Simulation summary

[the study of doping limits (r2SCAN+rVV10, against HSE06's band edges)] Y₂Se₅O₁₃ (space group P-1): n-type Fermi-level pinning position below the conduction band edge = 1.72 eV
[r2SCAN+U] Mo₃Y₂O₁₂ (space group Pba2): atomic volume = 17 Å^3/atom [observed: volume 16.54 Å³/atom (293 K, diffraction)]
[r²SCAN] Pr2ErSi2 (space group P4/mbm), (310) surface: E_surf = 1.2 J/m^2
[r²SCAN] ZnLa₂Ge₃ (space group Imm2): computed band gap Eg = 0.0 eV
[r²SCAN] ZnTi₃C₂ MAX phase: γ (most stable face and termination, C-rich limit) = 1.39 J/m^2, WF of the most easily formed facet in its most stable termination at the carbon-rich chemical potential limit = 4.10 eV
[r²SCAN] NbSiO₄ (space group I4₁/a): net spin moment = 0.0 μB/atom
[r2SCAN+rVV10] CuSbTe2 (space group Pnma), (001) surface: ionization potential (IP) = 5.0 eV
[HSE] MoCu₂Br₆ (space group C2/m): computed band gap Eg = 0.0 eV